Simulation summary

AgAuS [#11], +1% (100) biaxial strain
functional: r²SCAN+rVV10
average volume per atom: 22.1 Å3/atom

Ti₄SiO [#10]
functional: HSE06
average volume per atom: 14.0 Å3/atom

Cs₆OTe₂ [#164]
functional: PBEsol
average volume per atom: 40.7 Å3/atom

LuCuGa [#194]
functional: HSE06
average volume per atom: 18.5 Å3/atom

Li₂Ga [#63]
functional: r²SCAN+SOC
average volume per atom: 15.2 Å3/atom
observed: volume = 15.83 Å³/atom (diffraction)

Rb2GeF4Br2 [I4/mmm], +2.25% biaxial strain in the (100) plane
functional: r2SCAN
average volume per atom: 25.8 Å3/atom

MgZrPdGa [F-43m]
functional: rev-vdW-DF2
average volume per atom: 17.6 Å3/atom

Ge₃La₂S₆ [#160]
functional: rVV10
average volume per atom: 25.5 Å3/atom

MgCu₂SiS₂Se₂ [#42]
functional: optB88-vdW
average volume per atom: 20.6 Å3/atom

Cs₂K₂CdP₂ [#166]
functional: optB88-vdW
average volume per atom: 39.9 Å3/atom

MgZrRhIn [#216]
functional: r²SCAN-L
average volume per atom: 18.8 Å3/atom

LaRuC2 [Cmcm]
functional: PBEsol
average volume per atom: 13.9 Å3/atom

Sc2AsPO6 [R3m]
functional: LDA
average volume per atom: 13.7 Å3/atom

Hf₄RhAg [#123]
functional: r²SCAN+SOC
average volume per atom: 19.5 Å3/atom

YFClI [#160]
functional: HSE06+D3(BJ)
average volume per atom: 23.6 Å3/atom

BaCa₂O₃ [#71]
functional: rigid-ion Morse (force field)
average volume per atom: 17.0 Å3/atom

Sn4S2SeTe [I-4m2], at 1.5 GPa
functional: r²SCAN+rVV10
average volume per atom: 26.2 Å3/atom

ordered Mg₀.₅Hg₀.₅S₀.₂₅Se₀.₇₅ [#156]
functional: vdW-DF3-opt1
average volume per atom: 26.8 Å3/atom

YNiSi [#187]
functional: AM05
average volume per atom: 17.2 Å3/atom

Sr2CdS3 [Immm]
functional: PBEsol
average volume per atom: 24.2 Å3/atom

SrYAgSeTe2 [Cmcm]
functional: SevenNet-0 (machine-learned potential)
average volume per atom: 29.2 Å3/atom

MgCu₂SiSe₄ [#31], under uniaxial strain of +1.2% in the [010] direction
functional: PBEsol
average volume per atom: 21.7 Å3/atom
observed: unstrained MgCu2SiSe4 (Pmn21): volume = 21.98 Å³/atom (293 K, diffraction)

Ga₂AlBP₄ [#160], -1.5% (112̄0) biaxial strain
functional: r2SCAN
average volume per atom: 17.8 Å3/atom

Y₃Al₂InN₆ [#12]
functional: r2SCAN
average volume per atom: 12.6 Å3/atom